According to DFT (r2SCAN), La3STe2 (P-3m1) (at 4 GPa) has an electrical resistivity at 300 K of 36.6 micro-ohm cm.
At the PET-OMat-S (machine-learned potential) level, Hg7S4Te3 (R3m) shows an elastic stiffness c44 of 12.59 GPa, a Poisson's ratio from the Hill-averaged bulk and shear moduli of 0.341, an isotropic aggregate VP of 2.821 km s⁻¹, a transverse sound velocity vt of the polycrystalline aggregate of 1.385 km s⁻¹ and a θD from elastic constants of 147.3 K.
According to DFT (PBEsol), MgZnI2 (P63/mmc) (remark: without LO-TO splitting) has a highest optical phonon frequency at Γ of 296 cm-1.
At the DFT (PBEsol) level, KScTe2 (R-3m) (remark: doubtful) shows a static relative permittivity of 16.4.
At the MS-B86bl level, Ba2Se5Si (Cm) shows a CBM effective mass of 1.47 m0.
According to DFT (r2SCAN), CoBiS (Pmn21) (+1.5% biaxial strain in the (010) plane) (remark: without LO-TO splitting) has a highest optical phonon frequency at Γ of 310 cm-1.
According to DFT (r2SCAN), B3InP2Sb2 (Cmm2) has a formation enthalpy of 0.30 eV atom⁻¹.
According to HSE03, Ge4HfMo (C2/m) has a V/N of 16.4 Å^3/atom.
According to r2SCAN+D3(BJ)+SOC, Al7AsInN5P2 (Pm) (+2% uniaxial strain along [010]) has a calculated lowest direct bandgap of 0.308 eV.
According to DFT-LDA, HfNb2 (Cmcm) has a DOS near EF (about ±0.2 eV) of 1.334 states/eV per atom.
According to DFT (PBEsol), Ba2CuSi (R3m) (remark: without LO-TO splitting) has a highest optical phonon frequency at Γ of 241 cm-1.
At the r2SCAN+D3(BJ) level, antimony selenobromide (P2_1/m) shows a lowest Γ-point phonon frequency excluding acoustic modes (imaginary reported as negative) of 43.31 cm-1.
At the hybrid DFT (HSE06) level, AgLiZn2 (Fm-3m) shows a DOS near EF (about ±0.2 eV) of 0.234 states/eV per atom and a Fermi-surface average of vF of 13.93 10⁵ m/s.
According to DFT (r2SCAN), Hf3O8Ti (C2/m) (-1.6% biaxial strain in the (001) plane) has a longest O–neighbour distance in the first coordination sphere of 2.090 Å and a strain along the (001) plane normal of 1.929 %.
At the DFT (PBEsol) level, Li4N2Zn (R-3m) shows a bulk modulus B of 69 GPa.
At the hybrid DFT (HSE06) level, HfLi2MgSe4 (P2/m) shows a calculated band gap Eg of 1.51 eV.
According to hybrid DFT (HSE06), AlCdGaSc (Pmmm) has a bulk modulus B of 80 GPa.
According to hybrid DFT (HSE06), Ba4BiO10Sb3 (P1) has a bulk modulus B of 40 GPa.
According to LAK, ScTaO4 (Pnc2) has a CBM effective mass of 1.58 m0.
At the PBEsol0 level, orthorhombic tridymite (silica) (C222_1) (-2% uniaxial strain along [001]) shows a calculated lowest direct bandgap of 8.209 eV. When unstrained SiO2 (P42/mnm) is measured, the optical gap is 8.75 eV (single crystal, 290 K, optical absorption threshold).
According to DFT (PBEsol), NiAu2 (I4/mmm) has a lowest Γ-point phonon frequency excluding acoustic modes (imaginary reported as negative) of 86.28 cm-1.
At the hybrid DFT (HSE06) level, GaHfSe (P4/nmm) shows a V/N of 18.9 Å^3/atom.
At the DFT (PBEsol) level, Al2As7B3Ga2 (I-4m2) shows a CBM effective mass of 0.30 m0.
According to BLYP+D3(BJ), α-silver gallium oxide (R-3m) (-3% uniaxial strain along [1-100]) has a V/N of 12.3 Å^3/atom. In the lab, unstrained AgGaO2 (Pna21) shows a volume of 13.59 Å³/atom (293 K, diffraction).